Computed values

* V2O2N (Cc): DFT-r2SCAN maximum local magnetic moment 1.30 Bohr magnetons, magnetic polarization J 0.71 T, absolute value of the spin polarization at E$_{F}$ 100 %, FM stabilisation energy against the most favourable competing order 15.8 meV per magnetic atom
* W$_{2}$MoO$_{6}$ (P4$_{2}$/mnm, #136): r2SCAN+U maximum local magnetic moment 1.71 Bohr magnetons, magnetic polarization J 0.66 T, FM stabilisation energy against the most favourable competing order 18 meV per magnetic atom
* Rb2CaNiF6 (P4/mmm): r2SCAN+U maximum local magnetic moment 1.73 Bohr magnetons, magnetic polarization J 0.00 T, FM stabilisation energy against the most favourable competing order -32 meV per magnetic atom
* EuLu$_{2}$Pt$_{2}$ (Cmmm, #65): DFT-r2SCAN maximum local magnetic moment 6.85 Bohr magnetons, magnetic polarization J 0.00 T, absolute value of the spin polarization at E$_{F}$ 0.0 %, FM stabilisation energy against the most favourable competing order -31 meV per magnetic atom
* KCuCoS$_{2}$ (Cccm, #66): DFT-r2SCAN maximum local magnetic moment 2.12 Bohr magnetons, magnetic polarization J 0.00 T, FM stabilisation energy against the most favourable competing order -104 meV per magnetic atom
* Ti$_{2}$S$_{3}$ (Cmc2$_{1}$, #36): DFT-r2SCAN (remark: the magnetic order is undecided) maximum local magnetic moment 0.30 Bohr magnetons, magnetic polarization J 0.00 T, absolute value of the spin polarization at E$_{F}$ 0.0 %, FM stabilisation energy against the most favourable competing order -2 meV per magnetic atom
* Ca$_{2}$EuPbO (P4/mmm, #123): r2SCAN+rVV10 maximum local magnetic moment 6.68 Bohr magnetons, magnetic polarization J 0.00 T, absolute value of the spin polarization at E$_{F}$ 0.0 %, FM stabilisation energy against the most favourable competing order -7 meV per magnetic atom
* KFeO$_{2}$ (I$\bar{4}$2d, #122): DFT-r2SCAN maximum local magnetic moment 3.50 Bohr magnetons, magnetic polarization J 0.00 T, FM stabilisation energy against the most favourable competing order -441.3 meV per magnetic atom [experiment: KFeO2 (Pbca): ordered moment 3.91 μB (for Fe)]
* PbV$_{3}$O$_{6}$(PO$_{4}$) (Pna2$_{1}$, #33): r2SCAN+U (remark: the magnetic order is undecided) maximum local magnetic moment 0.75 Bohr magnetons, magnetic polarization J 0.10 T
* tau-MnAl: DFT-r2SCAN maximum local magnetic moment 3.16 Bohr magnetons, magnetic polarization J 0.00 T, absolute value of the spin polarization at E$_{F}$ 0.0 %, FM stabilisation energy against the most favourable competing order -48 meV per magnetic atom [experiment: MnAl (L1_0, P4/mmm): saturation magnetisation 0.704 T; MnAl (τ, P4/mmm): ordered moment 1.94 μB (for Mn)]
* TiHCl2 (C2/c): r2SCAN+U+rVV10 maximum local magnetic moment 0.63 Bohr magnetons, magnetic polarization J 0.00 T, FM stabilisation energy against the most favourable competing order -12 meV per magnetic atom
* NbPdP$_{8}$ (P$\bar{3}$1c, #163): DFT-r2SCAN maximum local magnetic moment 0.43 Bohr magnetons, magnetic polarization J 0.05 T, absolute value of the spin polarization at E$_{F}$ 9 %, FM stabilisation energy against the most favourable competing order 16 meV per magnetic atom
* CoTi$_{2}$Se$_{4}$ (C2/m, #12): DFT-r2SCAN maximum local magnetic moment 1.84 Bohr magnetons, magnetic polarization J 0.00 T, absolute value of the spin polarization at E$_{F}$ 0.0 %, FM stabilisation energy against the most favourable competing order -7 meV per magnetic atom
* Cs$_{2}$TcI$_{4}$Cl$_{2}$ (I4/mmm, #139): r2SCAN+rVV10 maximum local magnetic moment 2.09 Bohr magnetons, magnetic polarization J 0.00 T, FM stabilisation energy against the most favourable competing order -11 meV per magnetic atom
* Ti2ClF5 (Amm2): r2SCAN+rVV10 maximum local magnetic moment 0.71 Bohr magnetons, magnetic polarization J 0.00 T, FM stabilisation energy against the most favourable competing order -9 meV per magnetic atom
* Cr$_{2}$O$_{3}$ (C2/m, #12): r2SCAN+U maximum local magnetic moment 2.32 Bohr magnetons, magnetic polarization J 0.00 T, FM stabilisation energy against the most favourable competing order -46 meV per magnetic atom [experiment: Cr2O3 (R-3c): ordered moment 2.76 μB (for Cr, extrapolated to 0 K)]